crystal	space group	case	method	remark	result	observed
K₂Fr₂OCl₂	I4/mmm, #139	-	r²SCAN	-	formation energy -1.76 eV per atom	-
Tl₂Fr₂I₃Br	Pm, #6	-	GGA-PBEsol	-	electron effective mass 0.40 electron masses	-
hexagonal SnNi₃	-	-	r²SCAN	-	phonon-limited resistivity at 300 K 11.6 μΩ cm	resistivity = 6.5 μΩ cm (single crystal, 300 K, resistivity with current along c)
Mo₂WTaS₈	P3m1, #156	-	rVV10	-	density of states within about 0.4 eV of the Fermi level 0.192 states/eV per atom	-
Al₅InAsSb₅	P3m1, #156	+3% equibiaxial strain in (112̄0)	GGA-PBEsol	-	volume 30.2 Å³ per atom	-
Y₃AsBi₂	P3̄m1, #164	-	r²SCAN	without LO-TO splitting	highest zone-center phonon 186 cm⁻¹	-
Au₃Ta	Pmmn, #59	-	r²SCAN	-	density 18.58 g/cm³; mean distance to the nearest neighbour 2.787 Å; lattice constant a 4.716 Å; lattice constant b 6.091 Å; lattice constant c 4.802 Å; mean distance from the Au site to its 12 nearest neighbours 2.906 Å	-
W₆TiTa	Cmmm, #65	-	PBEsol+DMFT	-	largest lasting moment of a d shell in the paramagnet 0.081 μB; largest instantaneous moment of a d shell 1.581 μB; mass enhancement of the quasiparticles 1.020	-
ZrMgBaSe₄	P4/nbm, #125	+2.4% equibiaxial strain in (001)	HSE	-	volume 34.0 Å³ per atom	-
VRh3	Pm-3m	+0.75% uniaxial strain along [111]	OFR2	-	volume 13.4 Å³ per atom	unstrained VRh3 (Pm-3m): volume = 13.55 Å³/atom (diffraction)
Ca₂SrSb₂	P3̄m1, #164	-	GGA-PBEsol	-	volume 35.1 Å³ per atom	-
In4NP2As	R3m	at 4 GPa	HSE	-	computed band gap 0.00 eV	-
AuNiSr₄	P4/mmm, #123	-	GGA-PBEsol	without LO-TO splitting	highest zone-center phonon 136 cm⁻¹	-
GaInCuAuTe₃Se	P1, #1	-	HSE	-	electron effective mass 0.07 electron masses	-
AgCu₃Cl₄	I4̄2m, #121	-	PBEsol+D3	-	volume 19.4 Å³ per atom	-
Pt₃Mn₆W₂Mo	C2/m, #12	-	r²SCAN	doubtful	magnetic moment 0.99 μB per atom	-
InNi₄Sc	Cmmm, #65	-	optB86b-vdW	-	formation energy -0.27 eV per atom	-
ZnPt₂ScLa	I4̄m2, #119	+1.5% equibiaxial strain in (001)	r²SCAN	-	strain normal to the (001) plane -1.611 %	-
CuCo₂Nb₃	P3̄m1, #164	ε = +2% along [112̄0], all other strain components zero	HISS	-	density of states within about 0.2 eV of the Fermi level 0.495 states/eV per atom; energy relative to the unstrained cell 5.934 meV/atom; uniaxial stress, positive in tension 6.637 GPa	-
MgCaCs₂As₂	P4̄m2, #115	-	LDA	-	computed band gap 1.02 eV	-
Hf₂SSe₃	P1̄, #2	in the unit cell of Ti₂SSe₃	rVV10	-	computed band gap 0.00 eV	unstrained Hf2SSe3 (alloy, P-3m1): band gap = 1.35 eV (300 K, optical absorption edge)
Ge4Sn2S4TeSe	Cm	-0.5% biaxial strain in the (001) plane	r²SCAN	doubtful: it relaxed to a cell whose proportions differ from the given one's by over 8%	lowest optical phonon at the zone centre (negative if imaginary) 45.81 cm⁻¹	-
Hg₂CdSTe₂	P3m1, #156	in the unit cell of MgHg₂STe₂	r²SCAN0	-	computed smallest direct gap 1.025 eV	-
ZnPb3O4	Pmm2	-	MS-PBEl	doubtful	hole mass (harmonic mean over directions) 1.416 m_e	-
Al₂InP₂As	P3m1, #156	+1.5% equibiaxial strain in (101̄0)	B1WC	-	computed smallest direct gap 1.688 eV	-
GaCa₄Sb	P4/mmm, #123	-	GGA-PBEsol	-	volume 32.6 Å³ per atom	-
Mg₃BaSe₄	Pm3̄m, #221	-	GGA-PBEsol	-	birefringence (extraordinary less ordinary index) 0.000	-
SnCdPb₃S₅	R3m, #160	-	HSE	-	computed band gap 0.77 eV	-
β-InSe	-	uniaxially strained by +1% along [11̄00]	r²SCAN+D3(BJ)-ATM	-	energy relative to the unstrained cell 0.555 meV/atom; uniaxial stress, positive in tension 0.595 GPa	-
ZrSc₂Al	P4/mmm, #123	-	SOGGA	-	formation energy -0.24 eV per atom	-
In3AlP3Sb	R3m	-	PET-OMAD-S (machine-learned potential)	-	elastic constant C44 24.31 GPa; Poisson's ratio (Hill average) 0.302; Vickers hardness (empirical estimate) 4.176 GPa; longitudinal speed of sound in a polycrystal 4.572 km/s; transverse speed of sound in a polycrystal 2.435 km/s; elastic Debye temperature 273.1 K	-
orthorhombic ZnGeN₂	Pna2₁, #33	+2.25% equibiaxial strain in (001)	GGA-PBEsol	-	lowest optical phonon at the zone centre (negative if imaginary) 125.2 cm⁻¹; mean electronic relative permittivity 6.226; long-wavelength refractive index (mean over directions) 2.495	ZnGeN2 (Pna21): refractive index = 2.46 (film, at 632.8 nm, along c, ellipsometry)